| formula | space group | case | observed | theory | volume [Å³/atom] |
|---|---|---|---|---|---|
| orthorhombic VAg2BaS4 | I222 | - | - | MACE-MPA-0 (machine-learned potential) | 24 |
| hexagonal Au5Ba | P6/mmm | - | volume = 21.23 Å³/atom (diffraction) | HSE | 22 |
| tetragonal AlKSiO4 | I-4 | - | AlKSiO4 (P63): volume = 14.35 Å³/atom (diffraction) | WC | 16 |
| monoclinic Al6WMoTi4 | C2/m | - | - | N12 | 15 |
| SnPbSeTe | Pmc21 | - | - | rVV10 | 32 |
| rhombohedral Al4CdP4S | R3m | - | - | BEEF-vdW | 22 |
| RuNiGaAl | Pmmm | - | - | r2SCAN+rVV10 | 13 |
| tetragonal NiFe2W | P4/mmm | - | - | GGA-PBEsol | 11 |
| In3AlP2Sb2 | Cm | - | - | GGA-PBEsol | 28 |
| tetragonal InZrHf | I4mm | - | - | GGA-PBEsol | 22 |
| CsPbCl3 | I4/mcm | - | CsPbCl3 (Pm-3m): volume = 35.22 Å³/atom (diffraction) | r²SCAN | 36 |
| tetragonal Al5AgTi | P4/mmm | - | - | EAM (force field) | 18 |
| AuCu3Li4 | P4/mmm | - | - | r²SCAN | 13 |
| trigonal SnHgSe | P3m1 | - | - | MS-PBEl | 30 |
| hexagonal boron nitride | P-6m2 | at 1.5 GPa | BN (F-43m) at ambient pressure: volume = 5.91 Å³/atom (diffraction) | DFT-LDA | 8 |
| monoclinic ZrSc2Ba3S7O2 | C2/m | - | - | HSE | 22 |
| Hf2SSe3 | C2/m | - | - | rVV10 | 25 |
| monoclinic In5GaP2Bi4 | C2 | - | - | vdW-DF2 | 37 |
| tetragonal AlB2P2As | I-4m2 | +2% biaxial strain in the (001) plane | - | GGA-PBEsol | 15 |
| tetragonal SnLa4Se3 | I4/mmm | - | - | HSE | 30 |
| rhombohedral BiRbK2F6 | R3 | - | - | GGA-PBEsol | 21 |
| tetragonal CdCa4Ba | P4/mmm | -1.5% biaxial strain in the (001) plane | - | HSE | 42 |
| cubic MnCrNb2 | Fm-3m | -1% uniaxial strain along [001] | - | r²SCAN | 14 |
| cubic AlIrTaLi | F-43m | +3% biaxial strain in the (001) plane | - | r2SCAN+D3(BJ) | 15 |